With r²SCAN-L, we obtain for CoGe (space group P6/mmm, No. 191) a calculated Eg of 0.00 eV. Measurements on CoGe (P213) find a band gap of 0 eV (metallic, no gap).
With DFT-HSE06, we obtain for BaIn2Te4 (space group Cccm, No. 66) a cell length a of 7.214 Å, a cell length b of 12.22 Å, a c-axis lattice parameter of 12.33 Å, a calculated density of 5.362 g/cm3 and an average nearest-neighbor distance of 2.914 Å. Measurements on it find a = 7.142, b = 12.034, c = 12.107 Å (single crystal, 298 K, single-crystal X-ray diffraction, on the paper's own axes).
Calculations on BeCdZn2Te4 (space group R3m, No. 160) with DFT-r2SCAN yield a conduction-band effective mass of 0.13 m0.
Calculations on BaCaSi (space group Pnma) with PET-OMAD-S (machine-learned potential) yield a Hill shear modulus of 18.80 GPa, a VRH Young's modulus of 47.00 GPa, a Hill-averaged Poisson ratio of 0.250, a longitudinal wave velocity of the polycrystalline aggregate of 3.960 km s⁻¹, a S-wave velocity of the polycrystalline material of 2.286 km s⁻¹ and a ΘD (elastic) of 239.0 K.
With DFT-HSE06, we obtain for Pt2AuZn3 (space group P4/mmm, No. 123) a calculated Eg of 0.00 eV.
With DFT-HSE06, we obtain for Ta4RhCu (space group Cmmm, No. 65) an E_f of -0.08 eV/atom.
With HSE03, we obtain for CaLa2Te3 (space group P-3m1, No. 164) (under +1.8% shear between [0001] and [1-100]) a lowest optical phonon frequency at Γ (imaginary shown as negative) of 69.40 1/cm.
Calculations on ordered ReS1.2Se0.8 (space group Cm, No. 8) with MGGAC yield an electronic density of states near the Fermi level (within about 0.4 eV) of 0.327 states/eV per atom.
With AM05, we obtain for TiPtAuLi (space group I-4m2, No. 119) (at the lattice parameters of TiPtAuCu) an average band velocity magnitude at EF of 2.099 10⁵ m/s.
Calculations on ordered Hf0.5Ti0.5Te3 (space group Pm, No. 6) with DFT (LDA) yield a mean atomic volume of 26.3 A^3/atom.
Calculations on ordered Sn0.125Ge0.625Si0.25 (space group Cmm2, No. 35) (under biaxial strain of +1.5% in the (001) plane) with DFT-r2SCAN yield a mean atomic volume of 23.9 A^3/atom.
With PET-MAD-S 1.6 (machine-learned potential), we obtain for BeZn2STeSe (space group C2, No. 5) a Hill shear modulus of 35.57 GPa, a VRH Young's modulus of 89.94 GPa, a largest normal-mode wavenumber at the simulation cell's Brillouin-zone center of 509.6 1/cm, an excess enthalpy over a mechanical mixture of Imm2 BeZn2SSe2 and Imm2 BeZn2STe2 of 9.289 meV atom⁻¹, a Hill-averaged Poisson ratio of 0.264 and a longitudinal wave velocity of the polycrystalline aggregate of 4.770 km s⁻¹.
With DFT-r2SCAN, we obtain for alpha-Zn2V2O7 (space group C2/c, No. 15) (-1% [001] uniaxial strain) a static dielectric constant κ of 9.4. In the lab, unstrained Zn2V2O7 (C2/c) shows a static permittivity of 9.67 (polycrystal, microwave dielectric measurement).
With DFT (LDA), we obtain for Cs4ZnAs2 (space group R-3m, No. 166) a calculated Eg of 0.69 eV.
Calculations on B19 TiAu martensite with MS-PBEl yield an electronic density of states near the Fermi level (within about 0.2 eV) of 0.778 states/eV per atom, an average band velocity magnitude at EF of 3.454 10⁵ m/s, a degree of spin polarisation around EF of 18.25 % and a highest spin magnetic moment among all atomic sites of 0.826 μ_B. In experiments on TiAu (Pmma), the ordered moment is 0.15 μB (for Ti, at 2 K, by neutron diffraction, on a polycrystal).
Calculations on TiPd2Sb (space group P4/mmm) with HISS yield an electronic density of states near the Fermi level (within about 0.2 eV) of 0.348 states/eV per atom and an average band velocity magnitude at EF of 4.731 10⁵ m/s.